RaGa₂Te₄ (space group I-4) was studied in HSE06 hybrid DFT, where its computed band-gap energy equals 2.38 eV.

Within DFT (PBE), HgF2 (space group P-62m) is found to have a computed band-gap energy of 0.78 eV.

Tl3PS4 (space group P-1) was studied in r2SCAN+rVV10, where its computed band-gap energy equals 2.08 eV. Measurements on Tl3PS4 (Pnma) find a band gap of 2.2 eV (from P K emission and absorption edges, error 0.3 eV, X-ray emission and absorption).

Within HSE06 hybrid DFT, MgMoO4 (space group F-43m) is found to have a computed band-gap energy of 5.95 eV. Experiment gives MgMoO4 (C2/m) an optical gap of 4.97 eV (the energy at which the edge's Urbach tails converge, from 100 to 500 K, by optical absorption, on a single crystal).

Within r2SCAN meta-GGA, Li5Ba3N (space group P63/mcm) is found to have a computed band-gap energy of 0.00 eV.

LaIrSe₃ (space group Pnma) was studied in HSE06 hybrid DFT, where its computed band-gap energy equals 1.02 eV.

Within HSE06 hybrid DFT, Ca₂(CN₂)I₂ (space group C2/m) is found to have a computed band-gap energy of 4.95 eV.

Within HSEsol, SrCa2P2 (space group P-3m1) is found to have a computed band-gap energy of 2.24 eV.

CsLiTe (space group Cmce) was studied in HSE06 hybrid DFT, where its computed band-gap energy equals 3.04 eV.

CaSnSe₂ (space group R-3m) was studied in HSE06 hybrid DFT, where its computed band-gap energy equals 1.45 eV.

RbLiLu2O4 (space group P-6m2) was studied in r2SCANh, where its computed band-gap energy equals 4.44 eV.

Within HSE06 hybrid DFT, Sr₂As₂O₃Se₂ (space group C2/c) is found to have a computed band-gap energy of 3.10 eV.

K₂NaInAs₂ (space group Ibam) was studied in HSE06 hybrid DFT, where its computed band-gap energy equals 1.42 eV.

Within r2SCAN meta-GGA, Th2Ru5B4 (space group Fmmm) is found to have a computed band-gap energy of 0.00 eV.

Within HSE06 hybrid DFT, GaSi₆P (space group I-4) is found to have a computed band-gap energy of 0.89 eV.

Within HSE06 with spin-orbit coupling, LiAuS (space group Fddd) is found to have a computed band-gap energy of 1.76 eV.